DFT results

| formula | symmetry | system | method | remark | ionization potential [eV] | measured |
|---|---|---|---|---|---|---|
| 4H-S₂Sn | - | atomically thin sheet, 4L | PBE+D3(BJ) | doubtful | 6.61 | S2Sn (P-3m1): ionisation energy = 6.44 eV (single crystal, 300 K, slight surface contamination, possible band bending, XPS) |
| WSSe | R3m | sheet, 1 layer | SCAN | doubtful | 5.97 | - |
| half-Heusler LuNiSb(1 1 0) | - | 4.4 Å thin film | GGA-PBE | - | 3.35 | - |
| BiS₃Sb | Cm | atomically thin sheet, 2L | PBE+D4 | doubtful | 6.28 | - |
| 3R-MoS₂ | - | atomically thin sheet, 4L | PBE+D3(BJ) | doubtful | 5.06 | MoS2 (2H monolayer, P63/mmc): ionisation energy = 6.02 eV (monolayer, UPS) |
| In2SeS | R3m | sheet, 1 layer | PBE+D3 | doubtful | 6.30 | - |
| α-F₂Pb(0 1 0) | - | 7.7 Å thin film | GGA-PBEsol | - | 6.64 | - |
| ordered Cd₀.₅Zn₀.₅Se(112̄0) | P3m1 | 6.2 Å thin film | GGA-PBEsol | - | 5.85 | - |
| MgO₃Zr(112̄0) | R3c | 5.3 Å thin film | HSE06@PBE | - | 7.52 | - |
| Cd₂P₂Sr(0001) | P3̄m1 | 14.6 Å thin film | HSE06@PBE | - | 4.62 | - |
| 2H-MoTe₂ | - | atomically thin sheet, 3L | LDA | - | 5.03 | MoTe2 (P63/mmc): ionisation energy = 4.9 eV ((0001) face, photoemission) |
| N₄Si₃ | - | (0001) thin film, approx. thickness 7 Å, P instead of the outermost N | HSE06@PBE | - | 6.71 | - |
| NaSbTe₂(112̄0) | R3̄m | 4.4 Å thin film | GGA-PBEsol | - | 4.43 | - |
| GeN₂Zn(112̄0) | P3m1 | 6.4 Å thin film | GGA-PBEsol | - | 5.39 | - |
| ordered SbOBr₀.₅I₀.₅ | P4mm | atomically thin sheet, 1 layer thick | RPBE+D3 | doubtful | 6.68 | - |
| beta-Ge3N4 | P63/m | (0001) surface, 4.7 Å film | HSE06 | - | 6.82 | - |
| ordered Si₀.₅Ge₀.₅(0 1 0) | Ama2 | 16.6 Å film with H-terminated surfaces | GGA-PBE | - | 4.59 | - |
| Bi2AsSbSe3Te3 | - | sheet | GGA-PBEsol | doubtful | 5.55 | - |
| BiLi₃(0001) | P6₃/mmc | 12.8 Å thin film | r²SCAN+D3(BJ) | - | 3.13 | BiLi3 (Fm-3m): ionisation energy = 3.6 eV (photoemissive threshold) |
| ordered In₀.₅Al₀.₅Sb(112̄0) | R3m | 6.8 Å thin film | PBE0@PBE | - | 5.38 | - |
| Lu2Se3 | Immm | (010) surface, 8.3 Å film | PBE0@PBE | - | 6.36 | - |
| orthorhombic CaF₂(0 0 1) | - | 3.5 Å thin film | GGA-PBEsol | - | 9.09 | CaF2 (Fm-3m): ionisation energy = 11.96 eV (printed as work function, Fermi energy plus half the gap) |
| Ga2S2Se | Cc | (010) surface, 6.6 Å film | GGA-PBEsol | - | 5.89 | - |
| PbBr2 | Cmce | sheet, 3 layers | rev-vdW-DF2 | - | 7.02 | - |